Simulation summary

Task: estimate the PBEsol + non-self-consistent spin-orbit coupling on rescaled r²SCAN geometries result for a free-standing 1.14 nm thick (100) film of Rh (Fm-3m) (6 atomic layers, 300 K, current along [001]) (remark: not checked against measurements).
Answer: ballistic conductance per width 26.3 G₀/nm, ballistic conductance per cross-sectional area 1.80 ×10¹⁵ S/m², ratio to the bulk's ballistic conductance per area 0.766 and ratio to the bulk's conductivity (at the same constant relaxation time) 0.574

Task: estimate the ωB97M-V//ωB97X-D3(BJ) result for the gas-phase dissociative ionization e⁻ + BH2(NMe3) → BH2⁺ + NMe3 + 2 e⁻ (remark: not checked against measurements).
Answer: thermochemical threshold energy at 0 K 9.81 eV

Q: What does HSE06 (relaxed in HSE06) give for interstitial F in amorphous Ga-Zn-O with an Ga/Zn atomic ratio of 1/5 (site of a threefold-coordinated fluoride anion at charge -1, F bound to Ga at 1.99 Å and Zn at 2.13 and 2.19 Å, EF at the bottom of the conduction band, with respect to ½F2) (remark: a learned potential made the glass; not checked against measurements; one site in one model)?
A: The formation energy (charge -1) is -3.20 eV.

Q: What does rev-vdW-DF2 give for the elementary step Al(CH3)3F* + * → Al(CH3)2F* + CH3* on Al-terminated Al3Ta(110) (remark: this method missed its lab check)?
A: The activation barrier from the adsorbed reactant is 0.27 eV.

Task: estimate the LC-ωPBE-D3(BJ)/SMD//B3LYP-D4 result for Y–O bond cleavage in YCl2(H2O)-OY(OH)2(H2O) (a cluster model of Y2O3) by H2O2 in aqueous solution with the reagent's O–O bond left intact (1 M etchant, 3 more waters treated explicitly, bond from the metal to the incoming group forms first) (remark: this method missed its lab check; the metal has fewer neighbors than in many solids, so may react far more easily than its film; the metal may hold too few waters; ωB97M-V's barriers on metals are below measured ones; forms with a further bridge, which can be much lower, were left out).
Answer: Gibbs energy barrier at 25 °C (largest rise from the reactants or any minimum reached first) 37.2 kJ/mol and log10 of the Eyring rate per bond in s⁻¹ (25 °C, 1 mol/L of etchant) 6.3

Task: estimate the r²SCAN+rVV10 result for an isolated slab with 8 metal-atom layers built from bulk ferroelectric Pca21 ZrO2 in the (101) orientation (polar c axis, 3 O replaced by NH per 37 Å² cell on each surface, faces labeled by the as-cut polarization) (remark: not checked against measurements; the film left that phase as it relaxed, and what it became depends on the search).
Answer: spacing between cation layers 7 and 8 (counted from the polarization's positive face) 1.527 Å

Q: What does PBE0-D3(BJ)//ωB97X-D3(BJ) give for the gas-phase dissociative electron attachment e⁻ + InH(OEt) → InH + OEt⁻ (remark: not checked against measurements)?
A: The thermochemical threshold energy at 0 K is 0.27 eV.

Task: estimate the B2GP-PLYP-D3(BJ)//ωB97X-D3(BJ) result for gaseous IrCl3⁻ (doublet, anion of: iridium trichloride) (remark: a ground state's spin is unsure).
Answer: electronic energy of the quartet relative to the doublet 0.18 eV

Task: estimate the ωB97M-V//ωB97X-D3(BJ) result for the gas-phase conversion of AlCl3 to Al(NH2NH)Cl2 via protonolysis by N2H4 with release of HCl.
Answer: reaction enthalpy at 298 K 39.5 kJ/mol, Gibbs energy of reaction at 100 °C and 1 bar 42.7 kJ/mol, Gibbs energy of reaction at 200 °C and 1 bar 43.2 kJ/mol, Gibbs energy of reaction at 300 °C and 1 bar 43.6 kJ/mol and Gibbs energy of reaction at 400 °C and 1 bar 43.7 kJ/mol

Q: What does PBEsol + Landauer transport give for the Σ9 (221)[1-10] symmetric tilt grain boundary in bcc Nb (remark: the same calculation in r2SCAN missed its lab check)?
A: The specific resistance is 0.513 fΩ m², the mean electron reflection probability is 49.3 % and the Landauer conductance per area is 0.9600 ×10¹⁵ S/m².

Task: estimate the HSE result for CdCoLa4 (#216) (crystal structure from r2SCAN).
Answer: ballistic conductance per area (across the (001) plane) 0.174 ×10¹⁵ S/m², ballistic conductance per area (across the (110) plane) 0.168 ×10¹⁵ S/m² and ballistic conductance per area (across the (111) plane) 0.170 ×10¹⁵ S/m²

Q: What does RPBE//r²SCAN+rVV10 give for initially clean Ge(100)-p(2×2) with buckled dimers after adsorption of 7.8 Br atoms per nm² (in-plane supercell area: 1.28 nm2) (remark: a rebuilt layer, which a real surface needn't reach; r2SCAN+rVV10 missed its lab check on level shifts)?
A: The shift of the vacuum level from the unmodified surface (against the potential deep in the slab) is 1.12 eV.

Q: What does HSE give for interstitial H atom in the vicinity of the a-HfO2/a-InGaZnO4 interface (d = 0.3 Å from interface 1 into a-HfO2, bonding: 1 O (q = +1), 1 In + 1 Zn (q = -1)) (remark: one site in one model; its depth differs with its charge)?
A: The net spin moment (charge state -1) is 0.00 μB, the length of the H atom's shortest bond, to Zn (charge state -1) is 1.743 Å and the intrinsic atomic orbital (IAO) charge of the H atom (charge state -1) is -0.33 e.

Q: What does rev-vdW-DF2 give for rutile ruthenium oxide (remark: open d shells are described poorly without a U)?
A: The volume is 10.5 Å³ per atom.
Experimentally, it has a volume of 10.45 Å³/atom (diffraction).

Task: estimate the RPBE result for a single Ta adatom on Ti(0001) (remark: the same calculation in r2SCAN+rVV10 missed its lab check on barriers).
Answer: hopping diffusion barrier in the easiest direction 0.052 eV

Q: What does r²SCAN + T-matrix and Boltzmann transport give for a hydrogen dopant on a nitrogen site in zinc-blende boron nitride (net charge +1, 1 unpaired e⁻, 1E20 defects/cc, free-carrier scattering omitted) (remark: this method missed its lab check on dopants that give free carriers; the defect's scattering is probably a little low; leaves out scattering by the defect's spin or reorientation)?
A: The lattice thermal conductivity at 200 K is 420 W/(m K), the lattice thermal conductivity at 400 K is 229 W/(m K) and the lattice thermal conductivity at 600 K is 200 W/(m K).